B1-phase Al0.67Sc0.33N with In occupying 16.7% of cation sites, fully relaxed, single Al24Sc16In8N48 SQS by r2SCAN+rVV10 (remark: not checked against measurements) -> lattice constant a 4.323 Å
cubic (B1) GaN with 6.25% Mg on the cation sublattice and 2.08% compensating vacancies on the N sublattice, fully relaxed, single Ga45Mg3N47 SQS by r²SCAN (remark: not checked against measurements) -> lattice constant a 4.230 Å
polar orthorhombic (Pca21) ZrO2 with Al on 6.25% of the cation sites and compensating vacancies on 1.56% of the O sites, (111)-oriented film at -1% biaxial strain, single Zr30Al2O63 special quasirandom structure by r2SCAN+rVV10 (remark: not checked against measurements; the polar phase is strongly distorted) -> lattice constant a 5.244 Å, b-axis length 5.036 Å, c-axis lattice parameter 5.049 Å
h-BN-like GaN with 8.33% Sc substitution on the cation sublattice, layers constrained to be planar, epitaxially strained to the (0001) plane of the wurtzite phase at +1% biaxial strain, single Ga44Sc4N48 SQS by r2SCAN+rVV10 (remark: not checked against measurements) -> lattice constant a 3.237 Å, c-axis lattice parameter 4.912 Å
Ca/Ti co-substituted wurtzite AlN with cation-site fractions of 16.7% Ca and 16.7% Ti, (0001)-oriented film at +1% biaxial strain, single Al32Ca8Ti8N48 special quasirandom structure by r²SCAN (remark: not checked against measurements) -> lattice constant a 3.287 Å, c-axis lattice parameter 5.062 Å
Ca/Si co-substituted wurtzite GaN with cation-site fractions of 25% Ca and 25% Si, fully relaxed, single Ga24Ca12Si12N48 SQS by HSE (remark: not checked against measurements) -> lattice constant a 3.285 Å, c-axis lattice parameter 5.180 Å
HfO2:Ti (Pca2₁, Ti on 6.25% of cation sites), (001)-oriented film at -1% biaxial strain, single Hf30Ti2O64 special quasirandom structure by r2SCAN+rVV10 (remark: not checked against measurements) -> lattice constant a 5.170 Å, b-axis length 4.949 Å, c-axis lattice parameter 5.060 Å
h-BN-like AlN with 16.7% In substitution on the cation sublattice, layers constrained to be planar, epitaxially strained to the (0001) plane of the wurtzite phase at 0% biaxial strain, single Al40In8N48 SQS by r²SCAN (remark: not checked against measurements) -> lattice constant a 3.177 Å, c-axis lattice parameter 4.688 Å
AuLa2 (#62), lattice parameters b < a < c by r²SCAN -> a 7.477 Å, b-axis length 5.178 Å, c-axis lattice parameter 9.493 Å [experimental value: a = 7.506 Å (single crystal, 295 K, single-crystal X-ray diffraction, on the paper's own axes)]
polar orthorhombic (Pca21) ZrO2 with Ba on 3.12% of the cation sites and compensating vacancies on 1.56% of the O sites, (001)-oriented film at +1% biaxial strain, single Zr31BaO63 special quasirandom structure by GGA-PBEsol (remark: not checked against measurements) -> lattice constant a 5.329 Å, b-axis length 5.103 Å, c-axis lattice parameter 5.066 Å
NiSc (#221) by GGA-PBEsol -> a 3.1222 Å [experimental value: a = 3.171 Å (CsCl type)]
Be,O-codoped wurtzite Al0.67Sc0.33N with 4.17% of the cation sites occupied by Be and 4.17% of the anion sites by O, fully relaxed, single Al30Sc16Be2N46O2 SQS by r2SCAN+rVV10 (remark: not checked against measurements) -> lattice constant a 3.262 Å, c-axis lattice parameter 4.965 Å
O-substituted wurtzite Al0.75Sc0.25N (anion-site fraction 6.25%) with compensating cation vacancies (cation-site fraction 2.08%), (0001)-oriented film at +1% biaxial strain, single Al35Sc12N45O3 special quasirandom structure by GGA-PBEsol (remark: not checked against measurements) -> lattice constant a 3.260 Å, c-axis lattice parameter 4.940 Å
wurtzite GaN with Mg on 12.5% of the cation sites and Mo on 4.17% of the cation sites, stress-free, one quasi-random Ga40Mg6Mo2N48 cell by r²SCAN (remark: not checked against measurements) -> lattice constant a 3.221 Å, c-axis lattice parameter 5.201 Å
ZrO2 in the polar orthorhombic Pca2_1 structure with La replacing 3.12% and Al replacing 3.12% of the cations, charge-balanced by vacancies on 1.56% of the O sites, fully relaxed, single Zr30LaAlO63 SQS by HSE (remark: not checked against measurements) -> lattice constant a 5.267 Å, b-axis length 5.050 Å, c-axis lattice parameter 5.104 Å
B1-phase Al0.83Sc0.17N with Y occupying 2.08% of cation sites, fully relaxed, single Al39Sc8YN48 SQS by r²SCAN (remark: not checked against measurements) -> lattice constant a 4.157 Å
polar Pca2₁ phase of Hf0.5Zr0.5O2 with 3.12 cat.% Gd and 3.12 cat.% Ta, fully relaxed, single Hf15Zr15GdTaO64 SQS by HSE (remark: not checked against measurements) -> lattice constant a 5.264 Å, b-axis length 5.054 Å, c-axis lattice parameter 5.081 Å
LuPtIn (P-62m) by r²SCAN -> a 7.578 Å, c-axis lattice parameter 3.758 Å
Mg/Zr co-substituted wurtzite AlN with cation-site fractions of 8.33% Mg and 8.33% Zr, (0001)-oriented film at +2% biaxial strain, single Al40Mg4Zr4N48 special quasirandom structure by r2SCAN+rVV10 (remark: not checked against measurements) -> lattice constant a 3.238 Å, c-axis lattice parameter 4.922 Å
polar orthorhombic (Pca21) HfO2 with Cr on 6.25% of the cation sites and compensating vacancies on 1.56% of the O sites, stress-free, one quasi-random Hf30Cr2O63 cell by r²SCAN (remark: not checked against measurements) -> lattice constant a 5.240 Å, b-axis length 5.023 Å, c-axis lattice parameter 5.044 Å
layered h-GaN (constrained flat) with 33.3% Sc on the cation sublattice and the dopants successively filling adjacent c-planes, variable-cell relaxation to zero stress, Ga32Sc16N48 supercell by r²SCAN -> lattice constant a 3.491 Å, c-axis lattice parameter 4.461 Å
Si-doped rutile TiO2 (1 Si replacing Ti in 8 formula units), stress-free, space group C2/m, the ideal rutile cell's axes a ≤ b by r2SCAN+rVV10 (remark: not checked against measurements) -> a 4.539 Å, cell length b 4.539 Å, c-axis lattice constant 2.921 Å, Vf.u. 30.09 Å³, maximum absolute deviation of the lattice angles α, β, γ from 90° 0.2 degrees
(Y, V) co-doped rutile TiO2 with 1 Y and 1 V on Ti sites in 8 formula units, most stable ordering identified (Cm), optimized at zero stress, undistorted rutile axes labeled so that a ≤ b by r2SCAN+rVV10 (remark: not checked against measurements; functionals give different forms of the rutile cell) -> a 4.692 Å, cell length b 4.692 Å, c-axis lattice constant 3.033 Å, Vf.u. 33.30 Å³, maximum absolute deviation of the lattice angles α, β, γ from 90° 3.9 degrees
zinc blende phase of Al0.67Sc0.33N with 4.17% of the cations and 4.17% of the N atoms removed to form compensating vacancies, fully relaxed, single Al30Sc16N46 SQS by LDA -> lattice constant a 4.491 Å